Calculations on K2NiF4-type SRO214 (biaxially strained by +3% in the (100) plane, cell otherwise fixed) with PET-OMat-S (machine-learned potential) yield an energy relative to the unstrained cell of 20.61 meV/atom and a mean in-plane stress, positive in tension of 7.255 GPa.
With PET-MAD-S 1.6+D3(BJ) (machine-learned potential), we obtain for In2Ga3YN6 (space group P3m1, No. 156) (+1.5% (0001) biaxial strain) a volume of 14.0 Å³ per atom.
As measured, W2CoB2 (Immm) at ambient pressure has a volume of 10.26 Å³/atom (diffraction). Calculations on W2CoB2 (space group Immm, No. 71) (at p = 6 GPa) with PET-MAD-S 1.6 (machine-learned potential) yield a volume of 10.0 Å³ per atom.
With r²SCAN+D3(BJ), we obtain for WMo3S2Se6 (space group Cm, No. 8) a volume of 19.9 Å³ per atom.
With GGA-PBE, we obtain for TiNi2AuZn2 (space group P4mm, No. 99) (-2.4% (100) biaxial strain) a lattice constant c of 9.302 Å, a density of 9.874 g/cm³, a mean distance to the nearest neighbour of 2.568 Å, a shortest distance from Ti to its first shell of neighbours of 2.573 Å, a longest distance from Ti to its first shell of neighbours of 3.089 Å and a strain normal to the (100) plane of 4.496 %.
With PBE+D3(BJ), we obtain for Ga2NAs (space group R3m, No. 160) (uniaxially strained by +1.5% along [1-100]) a density of states within about 0.2 eV of the Fermi level of 0.134 states/eV per atom.
With GGA-PBE, we obtain for a 2D slab of germanium(II) sulfide (GeS) (εyy = +1.6%, other strain components zero, y in-plane and ⊥ shortest lattice vector) an ionization energy of 4.63 eV.
Calculations on MoReS3Se (space group P3m1, No. 156) with PBE+D3(BJ) yield a lattice constant a of 3.173 Å, a lattice constant c of 24.32 Å, a density of 7.163 g/cm³ and a mean distance to the nearest neighbour of 2.417 Å.
With DFT-LDA, we obtain for ScTaPd6 (space group P4/mmm, No. 123) (remark: doubtful) a density of states within about 0.2 eV of the Fermi level of 0.222 states/eV per atom.
With r²SCAN, we obtain for MgGaP2C2 (space group Pmm2, No. 25) (remark: doubtful) a density of states within about 0.2 eV of the Fermi level of 0.247 states/eV per atom.
With MACE-MPA-0 (machine-learned potential), we obtain for Hg2MgTe3 (space group P3m1, No. 156) a bulk modulus of 35 GPa.
Calculations on LuAgPF (space group R3m, No. 160) with PBE+D3(BJ) yield an electron effective mass of 1.10 electron masses.
Calculations on w-boron nitride (space group P63mc, No. 186) (uniaxially strained by +1.5% along [0001]) with PBEsol+D3(BJ) yield an electron effective mass of 0.41 electron masses.
With WC, we obtain for cuprostibite (dicopper antimonide) (biaxially strained by +1.5% in the (001) plane, cell otherwise fixed) a density of states within about 0.2 eV of the Fermi level of 0.330 states/eV per atom.
With GGA-PBE, we obtain for YIn2Ga9N12 (space group P1) a longest distance from In to its first shell of neighbours of 2.194 Å.
Calculations on FeCo7 (space group Cmm2) (+1% uniaxial strain along [010]) with GGA-PBE yield a volume of 11.0 Å³ per atom.